[RPBE] N3Ta2Zr (#164): electronic DOS in a window of about ±0.2 eV centered on the Fermi energy = 0.363 states/eV per atom
[revTPSS] ordered BaHf0.5Zr0.5O3 (#123): calculated direct band gap = 3.608 eV
[DFT (r2SCAN)] ordered Hf0.5Zr0.5W0.5Mo1.5 (#160): electronic DOS in a window of about ±0.2 eV centered on the Fermi energy = 0.471 states/eV per atom
[DFT (PBE)] B2 LiMg: electronic DOS in a window of about ±0.2 eV centered on the Fermi energy = 0.415 states/eV per atom, mean Fermi speed = 9.204 10⁵ m/s
[DFT (PBEsol)] Al5InGa2Sb2As6 (Pm): mean atomic volume = 25.0 Å^3/atom
[DFT (LDA)] Al: mean atomic volume = 15.8 Å^3/atom [expt.: volume = 16.41 Å³/atom (diffraction)]
[r²SCAN+D3(BJ)-ATM] ordered In0.2Sc0.8N (#87): incompressibility = 211 GPa
[PET-MAD-S 1.6+D3(BJ) (machine-learned potential)] Mg2Cl3Br (P3m1): wavenumber of the lowest-lying optical phonon at the Brillouin zone centre (negative if imaginary) = 31.80 cm-1
[DFT (r2SCAN)] Ge2Si4W3 (#12), strained +1.5% in shear between [001] and [010]: electronic DOS in a window of about ±0.2 eV centered on the Fermi energy = 0.094 states/eV per atom
[DFT (PBE)] AlNiZr (#189): mass per unit volume = 6.089 g cm⁻³, mean nearest-neighbor separation = 2.587 Å, unit-cell edge length a = 6.882 Å, lattice parameter c = 3.529 Å, average distance from the Zr site to its 11 nearest neighbors = 2.884 Å [expt.: a = 6.915 Å (X-ray diffraction)]
[MACE-MPA-0 (machine-learned potential)] CoMnP (#189): shear modulus (VRH average) = 99.25 GPa, Young's modulus (Voigt–Reuss–Hill average) = 243.0 GPa, c11 = 270.9 GPa, c12 = 60.43 GPa, c13 = 103.5 GPa, c33 = 246.5 GPa
[AM05] ordered CuIn0.5Ga0.5O2 (#164): wavenumber of the lowest-lying optical phonon at the Brillouin zone centre (negative if imaginary) = 42.46 cm-1
[DFT (PBEsol)] Ni2TiZn (#225): mass per unit volume = 7.898 g cm⁻³, mean nearest-neighbor separation = 2.507 Å, unit-cell edge length a = 5.789 Å, average distance from the Ti site to its 8 nearest neighbors = 2.507 Å
[DFT (PBEsol)] Cu2S (Pn-3m): E_form = -0.02 eV per atom [expt.: Cu2S (α): formation enthalpy = -79.5 kJ/mol (298.15 K)]
[r²SCAN+SOC] CdCu3O4 (Pm): DOS(EF) = 0.539 states/eV per atom
[rev-vdW-DF2] ordered Hf0.25Zr0.5Ti0.25Se2 (#10), under biaxial strain of +1% in the (100) plane, other dimensions fixed: electronic DOS in a window of about ±0.4 eV centered on the Fermi energy = 0.229 states/eV per atom, strain energy = 1.678 meV atom⁻¹, avg. in-plane stress (+ = tension) = 1.248 GPa
[MACE-MPA-0 (machine-learned potential)] KLuZr2O6 (Pmm2): mean atomic volume = 15.1 Å^3/atom
[DFT (PBE)] GaAl3N4 (P3m1), -1.5% biaxial strain in the (0001) plane, other dimensions held: strain energy = 7.990 meV atom⁻¹, avg. in-plane stress (+ = tension) = -7.800 GPa
[PET-OMat-S (machine-learned potential)] ordered Ge0.5Si0.5O2 (#216), pressure: 5 GPa: wavenumber of the lowest-lying optical phonon at the Brillouin zone centre (negative if imaginary) = -163.0 cm-1
[DFT (PBEsol)] Cu2PbSnTe4 (I-4): electronic DOS in a window of about ±0.2 eV centered on the Fermi energy = 0.459 states/eV per atom
[SevenNet-l3i5 (machine-learned potential)] CoCu (P-6m2): mean atomic volume = 11.4 Å^3/atom
[SevenNet-0 (machine-learned potential)] CoLaMnSi2 (#119): incompressibility = 102 GPa
[DFT (PBE)] SnSi3O8 (P3): mean atomic volume = 18.0 Å^3/atom
[PET-OMAD-S (machine-learned potential)] Al2As4InY (#123): incompressibility = 78 GPa
[DFT (PBEsol)] ordered Ba0.5Sr0.5HfO3 (#225): incompressibility = 176 GPa
[DFT (PBE)] BiCuO2 (#156): electron effective mass = 0.52 m_0
[DFT (PBEsol)] GeN2OTi (#8), strained +1.5% in shear between [001] and [010]: calculated E_gap = 2.09 eV
[r²SCAN+rVV10] CdHgSTe (P3m1), +2% biaxial strain in the (0001) plane: strain energy = 5.286 meV atom⁻¹, avg. in-plane stress (+ = tension) = 1.453 GPa
[DFT (r2SCAN)] ordered CdS0.5Se0.5 (#156): mean atomic volume = 27.2 Å^3/atom
[PBE0] rock-salt MgSe: calculated E_gap = 3.40 eV [expt.: MgSe (zincblende, F-43m): band gap = 4.0 eV]
[DFT (r2SCAN)] rutile O2Ti (#136), uniaxial strain ∥ [001]: -2.4%, transverse dimensions constant (remark: without LO-TO splitting): highest optical phonon frequency at Γ = 837 cm-1 [expt.: unstrained O2Ti (P42/mnm): highest zone-centre phonon = 828 cm⁻¹ (300 K, polarised Raman)]
[PET-OMat-S (machine-learned potential)] CoAgAl2 (P4/mmm), -1% biaxial strain in the (001) plane: wavenumber of the lowest-lying optical phonon at the Brillouin zone centre (negative if imaginary) = 79.69 cm-1